Boltzmann equation in PET-MAD, on a structure that the potential relaxed and DFT didn't gives cubic SnNiZr in F-43m (temperature: 300) an average κL at room temperature (MLIP, BTE) of 14.44 W/(m K), a largest eigenvalue of the κl tensor at room temperature (MLIP + BTE) of 14.44 W/(m K), a LTC in the most thermally resistive direction at room temperature from the phonon Boltzmann equation with MLIP force constants of 14.44 W/(m K), an anisotropy factor κ_lat(max)/κ_lat(min) at room temperature from the BTE with MLIP force constants of 1.00, an orientation-averaged phonon thermal conductivity at room temperature excluding phonon-isotope scattering (BTE with MLIP force constants) of 15.40 W/(m K) and a MLIP-predicted mean relative line width of the phonon modes at room temperature from the Peierls-Boltzmann equation of 0.68 %. In experiments on it, the thermal conductivity is 8.8 W/(m K) (300 K).
Boltzmann equation in PET-MAD, on a structure that the potential relaxed and DFT didn't predicts that monoclinic Bi4Al3InNa2Rb2Sb12 in Pm (temperature: 300) has an average κL at room temperature (MLIP, BTE) of 0.46 W/(m K), a largest eigenvalue of the κl tensor at room temperature (MLIP + BTE) of 0.92 W/(m K), a LTC in the most thermally resistive direction at room temperature from the phonon Boltzmann equation with MLIP force constants of 0.24 W/(m K), an anisotropy factor κ_lat(max)/κ_lat(min) at room temperature from the BTE with MLIP force constants of 3.88, an orientation-averaged phonon thermal conductivity at room temperature excluding phonon-isotope scattering (BTE with MLIP force constants) of 0.47 W/(m K) and a MLIP-predicted mean relative line width of the phonon modes at room temperature from the Peierls-Boltzmann equation of 6.94 %.
Boltzmann equation in PET-MAD, on a structure that the potential relaxed and DFT didn't predicts that orthorhombic TiBaK2O4 in Pnma (temperature: 300) has an average κL at room temperature (MLIP, BTE) of 1.99 W/(m K), a largest eigenvalue of the κl tensor at room temperature (MLIP + BTE) of 3.34 W/(m K), a LTC in the most thermally resistive direction at room temperature from the phonon Boltzmann equation with MLIP force constants of 1.16 W/(m K), an anisotropy factor κ_lat(max)/κ_lat(min) at room temperature from the BTE with MLIP force constants of 2.88, an orientation-averaged phonon thermal conductivity at room temperature excluding phonon-isotope scattering (BTE with MLIP force constants) of 1.99 W/(m K) and a MLIP-predicted mean relative line width of the phonon modes at room temperature from the Peierls-Boltzmann equation of 3.84 %.
Boltzmann equation in PET-MAD, on a structure that the potential relaxed and DFT didn't predicts that orthorhombic Zn2CsGeP3 in Ama2 (temperature: 300) has an average κL at room temperature (MLIP, BTE) of 7.49 W/(m K), a largest eigenvalue of the κl tensor at room temperature (MLIP + BTE) of 7.95 W/(m K), a LTC in the most thermally resistive direction at room temperature from the phonon Boltzmann equation with MLIP force constants of 6.83 W/(m K), an anisotropy factor κ_lat(max)/κ_lat(min) at room temperature from the BTE with MLIP force constants of 1.16, an orientation-averaged phonon thermal conductivity at room temperature excluding phonon-isotope scattering (BTE with MLIP force constants) of 7.59 W/(m K) and a MLIP-predicted mean relative line width of the phonon modes at room temperature from the Peierls-Boltzmann equation of 1.26 %.